First-principles data

formula	symmetry	case	theory	remark	result	observed
CuIn4AuSn4	C2	-	PET-OMat-S (machine-learned potential)	-	ΔEf -0.06 eV/atom	-
RuNbO₄	P2₁/c	-	SevenNet-0 (machine-learned potential)	without LO-TO splitting	highest-frequency Γ mode without LO–TO splitting 601 cm⁻¹	-
ZrTi₅N₆	C2/m	under biaxial strain of -1% in the (001) plane	r2SCAN	-	average volume per atom 9.9 Å³ per atom	-
ordered Si₀.₅Ge₀.₅	P3m1	4 GPa	GFN1-xTB (tight binding)	without LO-TO splitting	highest-frequency Γ mode without LO–TO splitting 469 cm⁻¹	Si0.5Ge0.5 (diamond-type random alloy, Fd-3m): highest zone-centre phonon 490 cm⁻¹ (film, 300 K, Raman scattering)
TaNbO₅	I4mm	-	PBE	-	ΔEf -2.72 eV/atom	-
FeTe	-	sheet	PBE	-	maximum atom-resolved spin moment 1.899 μ_B	-
ZrTaWC₃	P-3m1	-2.4% [1-100] uniaxial strain	PET-MAD-S 1.6 (machine-learned potential)	-	strain energy 7.153 meV/atom; axial stress under uniaxial loading (tensile positive) -8.312 GPa	-
1T-FeCl2	P-3m1	-	LDA	-	N(E) within ~0.4 eV of EF 0.891 states/eV per atom; maximum atom-resolved spin moment 3.434 μ_B	FeCl2 (hexagonal, R-3m): ordered moment 4.4 μB (for Fe, neutron diffraction)
orthorhombic MgSiN₂	Pna2₁	strained +3.6% in shear between [001] and [010]	HSE06@PBE	-	calculated bandgap 5.42 eV	unstrained MgSiN2 (Pna21): band gap 5.6 eV (X-ray emission and absorption)
LiI	Fm-3m	-	GW (G₀W₀@PBE)	-	calculated bandgap 5.95 eV	optical gap 5.94 eV (lowest exciton peak)
Li2NbVO6	R3	-	SevenNet-l3i5 (machine-learned potential)	-	lowest optical-branch frequency at the BZ center (negative for an imaginary mode) 164.4 cm⁻¹	-
AgCuAl4	P4/mmm	-	SevenNet-l3i5 (machine-learned potential)	-	bulk modulus K 85 GPa	-